DFT results

Within r2SCAN+rVV10, Tl$_{2}$ThTe$_{3}$ (space group C2/m, monoclinic) is found to have a volume per atom of 36.9 Å3/atom. Within r2SCAN meta-GGA, NiSb2 (space group Pnnm) is found to have a volume per atom of 21.1 Å3/atom. Experimentally, NiSb2 (Pnnm) has a volume of 19.00 Å³/atom (diffraction). Within r2SCAN meta-GGA, ThGeO$_{4}$ (space group I4$_{1}$/a, tetragonal) is found to have a volume per atom of 12.8 Å3/atom. Measurements on ThGeO4 (I41/amd) find a volume of 14.24 Å³/atom (diffraction). Within r2SCAN meta-GGA, LuIr7 (space group Fm-3m) is found to have a volume per atom of 14.9 Å3/atom. Within r2SCAN meta-GGA, Na$_{2}$Zn(PO$_{4}$)(OH) (space group P2$_{1}$/c, monoclinic) is found to have a volume per atom of 11.7 Å3/atom. In the lab, Na2Zn(PO4)(OH) (P21/c) shows a volume of 11.90 Å³/atom (298 K, diffraction). stannite Cu$_{2}$CdGeSe$_{4}$ (space group I$\bar{4}$2m, tetragonal) (nonmagnetic calculation) was studied in r2SCAN+rVV10, where its volume per atom equals 22.8 Å3/atom. Within r2SCAN+rVV10, Cs2NaAlP2 (space group Ibam) is found to have a volume per atom of 28.4 Å3/atom. Re2N (space group P63/mmc) was studied in r2SCAN meta-GGA, where its volume per atom equals 11.4 Å3/atom. Be$_{26}$NiSe$_{27}$ (space group F$\bar{4}$3m, cubic) was studied in r2SCAN meta-GGA, where its volume per atom equals 17.4 Å3/atom. Within r2SCAN meta-GGA, LiErO2 (space group P21/c) is found to have a volume per atom of 12.4 Å3/atom. In experiments on LiErO2 (P21/c), the volume is 12.66 Å³/atom (diffraction). Within r2SCAN meta-GGA, BaZn$_{2}$Si$_{2}$O$_{7}$ (space group Cmcm, orthorhombic) is found to have a volume per atom of 14.0 Å3/atom. Experimentally, BaZn2Si2O7 (Cmc21) has a volume of 13.93 Å³/atom (diffraction). WNCl$_{3}$ (space group P$\bar{1}$, triclinic) was studied in r2SCAN+D4, where its volume per atom equals 25.2 Å3/atom. SrAgO$_{2}$ (space group C2/m, monoclinic) was studied in r2SCAN meta-GGA, where its volume per atom equals 15.4 Å3/atom. Within r2SCAN+rVV10, Tl2GeTeO6 (space group R3) is found to have a volume per atom of 16.4 Å3/atom. Within r2SCANh, Ag$_{8}$Zn$_{4}$MnSc$_{3}$F$_{28}$ (space group Pm, monoclinic) is found to have a volume per atom of 13.7 Å3/atom. CsGaTe$_{2}$ (space group I$\bar{4}$2d, tetragonal) was studied in r2SCAN+rVV10, where its volume per atom equals 38.6 Å3/atom. In the lab, CsGaTe2 (C2/c) shows a volume of 38.40 Å³/atom (diffraction). Within r2SCAN meta-GGA, Th$_{5}$AsSe$_{4}$ (space group Immm, orthorhombic) is found to have a volume per atom of 26.4 Å3/atom. ordered ZnSe$_{0.5}$S$_{0.5}$ (space group P$\bar{4}$m2, tetragonal) was studied in r2SCAN meta-GGA, where its volume per atom equals 21.1 Å3/atom. Within r2SCAN meta-GGA, TiTa2Nb2 (space group C2/m) is found to have a volume per atom of 17.8 Å3/atom. Within r2SCAN meta-GGA, Fe$_{13}$Ga$_{3}$ (space group Pm$\bar{3}$m, cubic) is found to have a volume per atom of 12.1 Å3/atom. MnNi$_{4}$Zn$_{3}$ (space group I4/mmm, tetragonal) was studied in r2SCAN meta-GGA, where its volume per atom equals 11.7 Å3/atom. Ag$_{2}$IrO$_{4}$ (space group C2/m, monoclinic) was studied in r2SCAN meta-GGA, where its volume per atom equals 12.7 Å3/atom. Within r2SCAN0, Y$_{7}$WSi$_{8}$O$_{28}$ (space group P1, triclinic) is found to have a volume per atom of 12.5 Å3/atom. Within r2SCAN meta-GGA, MnNi6Zn (space group Fm-3m) is found to have a volume per atom of 11.1 Å3/atom.